First-principles data

## Rb₂Mg₂PBi in P4mm
DFT-r2SCAN results
electron effective mass: 0.15 m_e

## AcAgOSe in P4/nmm
DFT-r2SCAN results
electron effective mass: 0.22 m_e

## MgZnGe₂As₄ in I4̄
PET-OMAD-S (machine-learned potential) results
formation energy: -0.17 eV/atom

## RhPtZnCd in Pmmm
DFT-r2SCAN results
density of states within about 0.2 eV of the Fermi level: 0.259 states/eV per atom
Drude plasma energy (mean over directions): 5.441 eV
resistivity times mean free path, ρλ (mean over directions): 14.67 10⁻¹⁶ Ω m²

## Fe₃Rh in Pm3̄m
DFT-r2SCAN results
remark: not the ground state
density of states within about 0.2 eV of the Fermi level: 0.956 states/eV per atom
mean Fermi velocity: 2.990 10⁵ m/s
spin polarisation near the Fermi level: -66.51 %
largest spin moment on one atom: 3.147 μB

## TiWRhGa in Imm2
r²SCAN+D3(BJ) results
density of states within about 0.4 eV of the Fermi level: 1.169 states/eV per atom

## Ti3Se in Cmcm, on the lattice of Ti3S
optB88-vdW results
density of states within about 0.2 eV of the Fermi level: 0.739 states/eV per atom

## CdSnTe₂ in R3̄m
WC results
volume: 29.3 Å³/atom

## dicobalt silicide in Fm3̄m
DFT-r2SCAN results
lowest optical phonon at the zone centre (negative if imaginary): 239.2 cm⁻¹

## V₂AuCu in P4mm
DFT-HSE06 results
remark: doubtful: it includes the strain energy of another functional's geometry
formation energy: 0.05 eV/atom

## MgZn₄S₄Te in P1
DFT-PBEsol results
hole mass (harmonic mean over directions): 0.406 m_e
shear modulus (Hill average): 27.37 GPa
Young's modulus (Hill average): 72.21 GPa
highest zone-centre vibration of the computed cell: 353.2 cm⁻¹
energy of mixing from Zn5S4Te and Mg5S4Te in the I-4 structure: 9.416 meV/atom
Poisson's ratio (Hill average): 0.319

## Ag₂Zn₂AlInSe₆ in P1
TASK results
remark: doubtful
hole mass (harmonic mean over directions): 0.951 m_e

## CaYLiS₃ in C2/m
SevenNet-l3i5 (machine-learned potential) results
formation energy: -1.92 eV/atom

## alpha-La₂W₂O₉
DFT-PBEsol results
lattice constant a: 6.986 Å
lattice constant b: 7.243 Å
lattice constant c: 7.306 Å
density: 7.581 g/cm³
mean distance to the nearest neighbour: 1.940 Å
experiment: a = 7.249, b = 7.288, c = 7.043 Å (neutron powder diffraction, on the paper's own axes)

## NaLiSO4 in I-4
DFT (LDA) results
remark: without LO-TO splitting
highest zone-center phonon: 1103 cm-1

## W₂TiC₂Si in Amm2
DFT-r2SCAN results
formation energy: -0.16 eV/atom

## InAl₂N₃ in Imm2, +3.6% equibiaxial strain in (001), other strain components zero
revPBE0 results
calculated smallest direct gap: 3.356 eV

## CaMnF₆ in R3̄, +1% (0001) biaxial strain
DFT-r2SCAN results
calculated band gap: 3.58 eV

## TaVGa in Imma, -0.5% (100) biaxial strain
DFT-PBEsol results
volume: 14.7 Å³/atom

## NaGaSiO4 in I-4
revTPSS results
remark: doubtful
hole mass (harmonic mean over directions): 2.980 m_e

## MgScIrNi in F4̄3m
mBEEF results
formation energy: -0.58 eV/atom

## ZrNbMoCu in F4̄3m
DFT-HSE06 results
elastic constant C44: 44.13 GPa
Poisson's ratio (Hill average): 0.383
longitudinal speed of sound in a polycrystal: 5.172 km/s
transverse speed of sound in a polycrystal: 2.252 km/s
elastic Debye temperature: 295.2 K

## BaAg₂GeS₄ in I222
DFT-PBEsol results
lowest optical phonon at the zone centre (negative if imaginary): 44.54 cm⁻¹

## MgSc₂Zr in P4/mmm
DFT-r2SCAN results
resistivity from phonons at 300 K (in the basal plane): 45.57 μΩ cm
resistivity from phonons at 300 K (along c): 104.3 μΩ cm
electron-phonon coupling constant λ: 0.552
electrons' mean free path at 300 K: 4.717 nm